With DFT (LDA), we obtain for orthorhombic Al7PAs6 (space group No. 44) (biaxially strained by +1% in the (001) plane) a computed band-gap energy of 1.29 eV.

Calculations on orthorhombic Ba2TiPbO6 (space group No. 38) (biaxially strained by +3% in the (001) plane) with TPSS yield a computed band-gap energy of 0.38 eV.

Calculations on trigonal Ti2ZrS6 (space group No. 164) with r²SCAN+D3(BJ) yield a computed band-gap energy of 0.40 eV.

With rVV10, we obtain for tetragonal PbGeSe2 (space group No. 99) (remark: doubtful: the gap is so narrow that the bands may be crossed or inverted) a computed band-gap energy of 0.02 eV.

Calculations on tetragonal SiC (space group No. 119) (biaxially strained by -1% in the (001) plane) with DFT-PBEsol yield a computed band-gap energy of 0.00 eV. Experiment gives unstrained SiC (α, P63mc) a band gap of 2.9 eV (indirect, approximate).

Calculations on HfNbNO3 (space group P21) (-1.5% biaxial strain in the (001) plane) with DFT-PBEsol yield a computed band-gap energy of 2.50 eV.

Calculations on monoclinic ordered In0.4Ga0.2Al0.4P (space group No. 8) with HSE06@PBE yield a computed band-gap energy of 2.21 eV.

With DFT-HSE06, we obtain for Y2In3AlN6 (space group Cm) (on the lattice of Y2Sc3AlN6) a computed band-gap energy of 1.66 eV.

With RPBE, we obtain for wurtzite AlSb (space group P63mc) (+1% biaxial strain in the (0001) plane, other dimensions held) a computed band-gap energy of 0.88 eV. Experimentally, unstrained AlSb (zincblende, F-43m) has a band gap of 1.6 eV (0 K).

Calculations on 2H-WSe2 (space group P63/mmc) (-2.4% biaxial strain in the (0001) plane) with r²SCAN+D3(BJ)-ATM yield a computed band-gap energy of 1.25 eV. Experiment gives unstrained WSe2 (2H, P63/mmc) a band gap of 1.3 eV (time-resolved ARPES).

With DFT-PBE, we obtain for monoclinic Hf2SiN4 (space group No. 9) a computed band-gap energy of 2.33 eV.

Calculations on orthorhombic W2VN3 (space group No. 71) with rSCAN (remark: not the ground state) yield a computed band-gap energy of 0.00 eV.

Calculations on ZnCl2 (space group Pnnm) with LAK yield a computed band-gap energy of 4.13 eV.

Calculations on trigonal AgSbSe2 (space group No. 156) with DFT-PBE yield a computed band-gap energy of 0.58 eV. In experiments on AgSbSe2 (Fm-3m), the band gap is 0.58 eV (298 K).

Calculations on W3MoO12 (space group Pmm2) (+2.4% uniaxial strain along [010]) with PBE0@PBE yield a computed band-gap energy of 2.57 eV.

Calculations on trigonal ordered MoS1.5Te0.5 (space group No. 156) with DFT-HSE06 yield a computed band-gap energy of 0.56 eV.

With DFT-PBEsol, we obtain for Ti4VCN4 (space group Immm) (-0.8% biaxial strain in the (001) plane) a computed band-gap energy of 0.00 eV.

Calculations on body-centered cubic Nb (biaxially strained by -1% in the (001) plane) with WC yield a computed band-gap energy of 0.00 eV. As measured, unstrained Nb (Im-3m) has a band gap of 0 eV (a metal, no gap).

With WC, we obtain for CuZnS2 (space group P3m1) (+3% biaxial strain in the (0001) plane, other dimensions held) a computed band-gap energy of 0.00 eV.

With HSE06@PBE, we obtain for tetragonal Nb2O5 (space group No. 139) a computed band-gap energy of 2.90 eV. In the lab, Nb2O5 (phase not stated) shows a band gap of 3.49 eV (approximate).

With r²SCAN+D3(BJ), we obtain for orthorhombic ordered Sb2S1.5Se1.5 (space group No. 26) (+3.6% [001] uniaxial strain, lateral dimensions fixed) a computed band-gap energy of 1.04 eV. Experimentally, Sb2S1.5Se1.5 (alloy, Pnma) has a band gap of 1.33 eV (nanostructure, optical absorption).

Calculations on hexagonal PbZnS2 (space group No. 187) (under an applied pressure of 1 GPa) with PBE0@PBE yield a computed band-gap energy of 2.31 eV.

With HSE06@PBE, we obtain for sinoite (Si2N2O) (+1.5% [001]/[100] shear strain) a computed band-gap energy of 6.39 eV.

With optB88-vdW, we obtain for Ge4S3Se5 (space group C2) (-2% biaxial strain in the (001) plane) a computed band-gap energy of 1.37 eV.

Calculations on tetragonal ordered BaZr0.5Ti0.5O3 (space group No. 123) with DFT-PBE yield a computed band-gap energy of 1.81 eV. Measurements on BaZr0.5Ti0.5O3 (alloy, Pm-3m) find a band gap of 3.3 eV (diffuse reflectance).

Calculations on tetragonal CaPbZr2O6 (space group No. 99) with DFT-PBE yield a computed band-gap energy of 2.95 eV.

Calculations on trigonal LaYO3 (space group No. 156) (under an applied pressure of 10 GPa) with GW (G₀W₀@PBE) yield a computed band-gap energy of 5.68 eV.

With GW (G₀W₀@PBE), we obtain for wurtzite AlN a computed band-gap energy of 5.65 eV. Experiment gives AlN (P63mc) a band gap of 6.2 eV (2H, direct).

Calculations on orthorhombic Ag3As (space group No. 25) with DFT (LDA) yield a computed band-gap energy of 0.00 eV.

Calculations on trigonal ordered Hg0.5Zn0.5Se (space group No. 156) (biaxially strained by +1% in the (0001) plane) with DFT-HSE06 yield a computed band-gap energy of 0.65 eV.

Calculations on TaNb3C4 (space group P-6m2) with rSCAN yield a computed band-gap energy of 0.00 eV.

With DFT (LDA), we obtain for tetragonal ordered Hf0.5Zr0.5O2 (space group No. 123) a computed band-gap energy of 3.21 eV.